Calculated properties

compound  space group  theory  remark  result  experiment
α-Zr  P63/mmc  LDA  -  unit cell dimension a 3.146 Å; c-axis length 5.085 Å  a = 3.231 Å (α, hP2)
LiF  -  PBEsol  -  unit cell dimension a 4.008 Å  a = 4.017 Å
hemimorphite (Zn₄Si₂O₇(OH)₂·H₂O)  -  vdW-DF2  -  unit cell dimension a 8.600 Å; cell parameter along the b axis 10.952 Å; c-axis length 5.247 Å  a = 8.388, b = 10.718, c = 5.131 Å (diffraction, on the paper's own axes)
marokite (CaMn₂O₄)  -  AM05  -  unit cell dimension a 3.174 Å; cell parameter along the b axis 9.841 Å; c-axis length 9.610 Å  a = 3.127, b = 9.899, c = 9.627 Å (2 K, diffraction, on the paper's own axes)
CsVO3  Pbcm  PBE  it relaxed far from the starting structure  unit cell dimension a 5.950 Å; cell parameter along the b axis 13.385 Å; c-axis length 5.746 Å  a = 5.393, b = 12.249, c = 5.786 Å (diffraction, on the paper's own axes)
BeBr2  Ibam  optB88-vdW  -  unit cell dimension a 5.484 Å; cell parameter along the b axis 10.370 Å; c-axis length 5.559 Å  a = 5.569, b = 10.405, c = 5.543 Å (diffraction, on the paper's own axes)
beta-Ga₂Se₃  Cc  r2SCAN  -  unit cell dimension a 6.727 Å; cell parameter along the b axis 11.829 Å; c-axis length 6.696 Å; lattice parameter β 108.60 °  a = 6.661, b = 11.652, c = 6.649 Å (X-ray powder diffraction, on the paper's own axes)
kagome CsTi₃Bi₅  -  PBEsol  -  unit cell dimension a 5.735 Å; c-axis length 9.437 Å  -
tetragonal Fe₂B  -  optB88-vdW  -  unit cell dimension a 5.045 Å; c-axis length 4.236 Å  a = 5.078 Å (CuAl2 type)
LiSn₂As₂  R-3m  optB88-vdW  -  unit cell dimension a 4.043 Å; c-axis length 25.561 Å  -
FeB-type ThSi  -  LDA  -  unit cell dimension a 7.892 Å; cell parameter along the b axis 4.042 Å; c-axis length 5.802 Å  a = 7.88, b = 4.15, c = 5.89 Å (diffraction, on the paper's own axes)
MoPt2-type VPt2  Immm  rev-vdW-DF2  -  unit cell dimension a 2.731 Å; cell parameter along the b axis 3.798 Å; c-axis length 8.377 Å  a = 2.724 Å (X-ray powder diffraction, on the paper's own axes)